{"formula": "monoclinic MnGeSSe", "sg": "Pm", "xc": "rev-vdW-DF2", "avg. NN distance at the Mn site (3 neighbors) [Å]": 2.618}
{"formula": "tetragonal Pb5Zn3O8", "sg": "P4mm", "xc": "r²SCAN+rVV10", "theoretical energy gap [eV]": 0.78}
{"formula": "trigonal ZnHg2STe2", "sg": "P3m1", "xc": "PET-OMat-S (machine-learned potential)", "remark": "without LO-TO splitting", "highest optical phonon frequency at Γ [cm-1]": 238}
{"formula": "PbCl2", "sg": "P42/mnm", "case": "on the lattice of CaCl2", "xc": "PBE", "conduction-band effective mass [m_0]": 0.56}
{"formula": "trigonal ZnCd2S2Se", "sg": "P3m1", "xc": "GLLB-SC", "conduction-band effective mass [m_0]": 0.15}
{"formula": "monoclinic V3CrHgO10", "sg": "C2/m", "xc": "PBE+U", "a-axis length [Å]": 22.97, "lattice parameter b [Å]": 3.699, "c [Å]": 9.815, "angle β between the conventional lattice vectors a and c [degrees]": 92.90}
{"formula": "rhombohedral ordered RuGe0.25Si0.75", "sg": "R3", "case": "-2.4% [0001] uniaxial strain", "xc": "r2SCAN", "a-axis length [Å]": 6.724, "c [Å]": 8.094, "mass density [g/cc]": 8.821, "average distance from each atom to its closest neighbor [Å]": 2.393, "minimum distance from Si to its nearest neighbors [Å]": 2.393, "maximum first-shell Si–neighbour separation r_max [Å]": 2.968}
{"formula": "cubic ZnIrNiSi", "sg": "F-43m", "case": "at p = 6 GPa", "xc": "PBE", "minimum optical phonon frequency ω_min at the Γ point (imaginary modes negative) [cm-1]": 144.8}
{"formula": "VTe2 (vanadium(IV) telluride)", "case": "two-dimensional crystal, using the CrTe2 cell parameters", "xc": "LDA", "theoretical energy gap [eV]": 0.00}
{"formula": "tetragonal Ir3Ag2Pt", "sg": "P4mm", "xc": "PET-OMat-S (machine-learned potential)", "B0 [GPa]": 192}
{"formula": "trigonal HgMnS2", "sg": "P3m1", "case": "using the CdHgS2 cell parameters", "xc": "PBEsol", "average distance from each atom to its closest neighbor [Å]": 2.487, "avg. NN distance at the Mn site (4 neighbors) [Å]": 2.482}
{"formula": "trigonal W3VCN3", "sg": "P3m1", "xc": "PBE", "volume per atom [Å3/atom]": 10.1}
{"formula": "trigonal WTiCs2I6", "sg": "P-3m1", "xc": "PBEsol", "average DOS within approximately ±0.2 eV of the Fermi level [states/eV per atom]": 0.445}
{"formula": "rhombohedral Al2GaIn4As7", "sg": "R3m", "case": "using the In4GaAl2P7 cell parameters", "xc": "LDA", "theoretical energy gap [eV]": 0.44}
{"formula": "trigonal Ge7C", "sg": "P3m1", "xc": "PET-MAD-S 1.6 (machine-learned potential)", "Hill-averaged shear modulus GH [GPa]": 47.50, "VRH Young's modulus [GPa]": 118.1, "elastic constant C11 [GPa]": 141.2, "elastic constant C12 [GPa]": 46.96, "elastic constant C13 [GPa]": 33.07, "elastic constant C33 [GPa]": 183.5}
{"formula": "WTe2 (tungsten(IV) telluride)", "case": "two-dimensional crystal, ε_biax = -1.6% in plane", "xc": "PBEsol", "theoretical energy gap [eV]": 0.00}
{"formula": "TlGaS2 (thallium thiogallate)", "case": "two-dimensional crystal, using the TlGaSe2 cell parameters", "xc": "PBEsol", "remark": "doubtful", "ionization potential (IP) [eV]": 5.82}
{"formula": "cubic monostrontium ruthenate", "case": "at p = 12 GPa", "xc": "PBE", "remark": "not the ground state", "theoretical energy gap [eV]": 0.00, "measured": "SrRuO3 (Pnma) at ambient pressure: band gap = 0 eV (a metal, no gap)"}
{"formula": "tetragonal BaSrTi2O6 (BST 50/50)", "sg": "P4mm", "xc": "PBEsol", "conduction-band effective mass [m_0]": 0.61}
{"formula": "cubic Al6Mg4O12S", "sg": "I-43m", "xc": "AM05", "remark": "doubtful", "harmonic mean of the directional hole effective masses [m_0]": 3.106}
{"formula": "trigonal ordered In0.5Al0.5As", "sg": "P3m1", "case": "+2.4% [0001] uniaxial strain", "xc": "HSE06@PBE", "theoretical energy gap [eV]": 0.93}
{"formula": "zinc blende boron monophosphide", "sg": "F-43m", "xc": "GW (G0W0 from PBE)", "theoretical energy gap [eV]": 1.97, "measured": "band gap = 2.0 eV (298 K)"}
{"formula": "triclinic Sc2CdS4", "sg": "P1", "xc": "MACE-MPA-0 (machine-learned potential)", "enthalpy of formation [eV per atom]": -1.33}
{"formula": "NiPd", "sg": "P-3m1", "case": "-1.5% uniaxial strain along [11-20]", "xc": "PBE", "theoretical energy gap [eV]": 0.00}
{"formula": "tetragonal ordered Hf0.5Ti0.5O2", "sg": "I41md", "case": "+0.75% isotropic strain within the (001) plane", "xc": "PBEsol", "strain component in the direction normal to (001) [%]": -0.465}
{"formula": "beta-elemental tin", "case": "-2.4% [110] uniaxial strain", "xc": "PBEsol", "average DOS within approximately ±0.2 eV of the Fermi level [states/eV per atom]": 0.467, "avg. Fermi velocity vF [10⁵ m/s]": 12.97, "E_strain [meV per atom]": 3.604, "axial stress under uniaxial loading (tensile positive) [GPa]": -1.863}
{"formula": "trigonal Al3P2As", "sg": "P3m1", "xc": "rSCAN", "volume per atom [Å3/atom]": 21.3}
{"formula": "orthorhombic CoW2B2", "sg": "Immm", "case": "at p = 2 GPa", "xc": "PBE", "average DOS within approximately ±0.2 eV of the Fermi level [states/eV per atom]": 0.473}
{"formula": "Heusler FeCo2In", "sg": "Fm-3m", "case": "-1.5% biaxial strain in the (001) plane", "xc": "PBEsol", "volume per atom [Å3/atom]": 12.6, "measured": "unstrained FeCo2In (Fm-3m): volume = 11.67 Å³/atom (diffraction)"}
{"formula": "InSe (indium(II) selenide)", "case": "two-dimensional crystal", "xc": "PBE", "mean in-plane stiffness (2D Young's modulus) [N/m]": 47.13}
{"formula": "BN", "sg": "P-6m2", "xc": "LDA", "volume per atom [Å3/atom]": 8.7, "measured": "BN (F-43m): volume = 5.91 Å³/atom (diffraction)"}
{"formula": "orthorhombic ordered Ge0.5Si0.5O2", "sg": "Cmmm", "case": "-1% isotropic strain within the (100) plane", "xc": "PBE", "a-axis length [Å]": 6.148, "lattice parameter b [Å]": 6.140, "c [Å]": 2.773, "mass density [g/cc]": 5.226, "average distance from each atom to its closest neighbor [Å]": 1.816, "minimum distance from O to its nearest neighbors [Å]": 1.793}